Calculated properties

Calculations on NaAl(CO3)2 in R-3, no. 148 with r2SCAN meta-GGA yield an average volume per atom of 10 A^3/atom.
Measurements on In (I4/mmm) find a volume of 26.02 Å³/atom (diffraction). Calculations on In in P6/mmm (no spin) with r2SCAN meta-GGA yield an average volume per atom of 27 A^3/atom.
As measured, NaO2 (Pnnm) has a volume of 13.53 Å³/atom (diffraction). Calculations on sodium superoxide in Pnnm, no. 58 with r2SCANh yield an average volume per atom of 13 A^3/atom.
With r2SCAN meta-GGA, we obtain for CaMg7Si4 in P-43m, no. 215 an average volume per atom of 22 A^3/atom.